Formula, Symmetry, Case, Theory, Result, experimental value
tetragonal SrC2, -, "(110) surface, 5.8-Å-thick slab", GGA-PBE, surface energy γ 0.33 J/m², -
LiAlO2, P41212, "neutral H interstitial, 32-atom cell", GGA-PBEsol, largest displacement of a host atom 0.353 Å, -
rhombohedral LiAgTa2O6, "R32, #155", -, MACE-MPA-0 (machine-learned potential), bulk modulus B 158 GPa, -
tetragonal LiFeP, "P4/nmm, #129", -, r²SCAN, a 3.672 Å; unit-cell parameter c 5.842 Å, "a = 3.694, c = 6.045 Å (tetragonal Cu2Sb type, powder X-ray diffraction)"
orthorhombic Mo2AsP, "Pmn2_1, #31", -, SevenNet-0 (machine-learned potential), V/N 15.9 Å³/atom, -
cotunnite (PbCl2), Pnma, "Sb substituting for Pb, 12.5% Sb", GGA-PBEsol, net spin magnetic moment per cell 1 μB; largest on-site spin moment 0.312 μB, -
HfTh3Pd12, P-3m1, "neutral Th vacancy (site 1 of 2), 32-atom cell, from the pure elements", r²SCAN, ΔE_f 4.62 eV, -
HfSe2, -, two-dimensional (2D) nanosheet, GGA-PBE, computed widest gap in the density of states around E_F 0.494 eV; computed HOMO-LUMO gap 0.494 eV, -
tetragonal SiO2, "I4_1/amd, #141", "(100) surface, 3.5-Å-thick slab", non-SCC DFTB (tight binding), surface energy γ 0.87 J/m², SiO2 (phase not stated): mean surface energy = 0.287 J/m² (surface free energy in vacuo)
MoSTe, -, two-dimensional (2D) nanosheet, GGA-PBEsol, computed widest gap in the density of states around E_F 1.158 eV; computed HOMO-LUMO gap 1.158 eV, -
cubic MgAg2Cd, "Fm-3m, #225", -, GGA-PBEsol, a 6.585 Å; crystal density 8.197 g/cm3; average nearest-neighbor distance ⟨d_NN⟩ 2.852 Å; shortest interatomic distance 2.852 Å, a = 6.639 Å (diffraction)
rhombohedral TiNiSi4, "R-3m, #166", "(11-20) surface, 7.3-Å-thick slab", GGA-PBEsol, average nearest-neighbor distance ⟨d_NN⟩ 2.321 Å; separation of the film's two opposite outermost atomic planes 5.523 Å; shortest interatomic distance 2.259 Å, -